Simulation summary

tetragonal Mg3BN3 (magnesium boron nitride) (P4/mmm) was studied in r2SCANh, where its calculated band gap equals 1.28 eV. Within GW (G0W0@r2SCAN), Sn4Si3GeSe12 (P1) is found to have a calculated band gap of 2.01 eV. trigonal HfZr2Se3Te3 (P31m) was studied in r2SCAN+D3(BJ), where its calculated band gap equals 0.00 eV. Within HSE06, B3 aluminum antimonide (+2.4% biaxial strain in the (110) plane) is found to have a calculated band gap of 1.49 eV. In the lab, unstrained AlSb (F-43m) shows a band gap of 1.6 eV (300 K). Within HSE06, Y2N (R-3m) (on the lattice of In2N) is found to have a calculated band gap of 0.00 eV. Within HSE06, Rb2ScInBr6 (R-3) is found to have a calculated band gap of 3.34 eV. tetragonal Mg2Zn3S5 (I-4m2) (on the lattice of Mg2Zn3Se5) was studied in WC, where its calculated band gap equals 1.94 eV. Within HSE06, trigonal Ba3Al2MoO9 (P-3m1) (at 4 GPa) is found to have a calculated band gap of 3.15 eV. tetragonal MgGeN2 (magnesium germanium nitride) (I-42d) (-3.6% biaxial strain in the (110) plane) was studied in HSE06, where its calculated band gap equals 4.20 eV. In the lab, MgGeN2 (Pna21) shows a band gap of 4.28 eV (film, optical transmittance). wurtzite boron nitride (-4.5% uniaxial strain along [11-20]) was studied in GW (G0W0@PBEsol), where its calculated band gap equals 6.29 eV. In the lab, unstrained BN (h-BN, P63/mmc) shows a band gap of 6.1 eV. Within PBE0, monoclinic Mo3WO12 (Cm) is found to have a calculated band gap of 3.24 eV. Within mTASK, SrCaZr2O6 (Imm2) is found to have a calculated band gap of 5.28 eV. tetragonal CaMnSn (P4/nmm) was studied in HSE06 (remark: not the ground state), where its calculated band gap equals 0.00 eV. rhombohedral Ti2PtNiGe2 (R3m) (+2% uniaxial strain along [0001], other dimensions held) was studied in HSE06, where its calculated band gap equals 1.05 eV. orthorhombic SrZn2GaSn (Imm2) was studied in HSE06, where its calculated band gap equals 0.00 eV. cubic Mg2AlTaO6 (Fm-3m) was studied in HSE06, where its calculated band gap equals 3.13 eV. Within TM, ScSnTe (P4/nmm) (+1% biaxial strain in the (001) plane, other dimensions held) is found to have a calculated band gap of 0.00 eV. Within HSE06, tetragonal BaMgSnSe4 (P4/nbm) (on the lattice of BaMgTiSe4) is found to have a calculated band gap of 2.60 eV. FePdCu2 (P4mm) was studied in PBEsol+DMFT, where its calculated band gap equals 0.00 eV. tetragonal VRe2 (I4/mmm) was studied in HSE06, where its calculated band gap equals 0.00 eV. Within HSE06, rhombohedral MgHfO3 (magnesium hafnate) (R3c) is found to have a calculated band gap of 7.03 eV. tetragonal CsPb2F5 (I4/mmm) was studied in HSE06, where its calculated band gap equals 4.82 eV. monoclinic Au3Sn6BiSb2 (C2/m) (+0.75% uniaxial strain along [001]) was studied in r2SCAN, where its calculated band gap equals 0.00 eV. Within PBEsol, TiRhAl6 (P4/mmm) is found to have a calculated band gap of 0.00 eV. rhombohedral Cd2HgZnS4 (R3m) (+3% uniaxial strain along [1-100], other dimensions held) was studied in GW (G0W0@r2SCAN), where its calculated band gap equals 1.38 eV. Within r2SCAN, cubic Au4Ca4Bi3Sb (P-43m) is found to have a calculated band gap of 0.00 eV. orthorhombic ScTiW (Imma) was studied in r2SCAN, where its calculated band gap equals 0.00 eV. Within r2SCAN, Ca2HgZnTe4 (R3m) is found to have a calculated band gap of 0.95 eV. Within HSE06, monoclinic Ag2Au2Sn (Cm) is found to have a calculated band gap of 0.00 eV. cubic Ca6SiGeO2 (Fm-3m) was studied in PBEsol, where its calculated band gap equals 0.00 eV. When Ca6SiGeO2 (alloy, Pnma) is measured, the band gap is 0.84 eV (diffuse reflectance). Within LDA, tetragonal TaAsO5 (P4/nmm) (on the lattice of TaPO5) is found to have a calculated band gap of 4.03 eV. Within r2SCAN0, monoclinic RbKTl2Br2Cl2 (P2/m) is found to have a calculated band gap of 5.18 eV.